Calculated properties

[BEEF-vdW] Mn3SnN [Cmcm]: density of states within about 0.4 eV of the Fermi level = 0.830 states/eV per atom, spin polarisation near the Fermi level = -28.83 %, largest spin moment on one atom = 2.519 μB; vs experiment: Mn3SnN (Pm-3m): ordered moment = 2.5 μB (powder, for Mn, 250 K, neutron diffraction)
[HSE] Y8Te [P-62m], neutral missing Y atom (v(Y)) (13-fold site), 27 atoms/cell: density of states within about 0.4 eV of the Fermi level = 0.897 states/eV per atom
[N12] Ca2Au4AgGa3 [P-4m2] (remark: doubtful: it includes the strain energy of another functional's geometry): formation energy = -0.40 eV per atom
[rMGGAC] WPd2Ag [P4/mmm], Au substituting for Ag, 25% Au: density of states within about 0.4 eV of the Fermi level = 0.551 states/eV per atom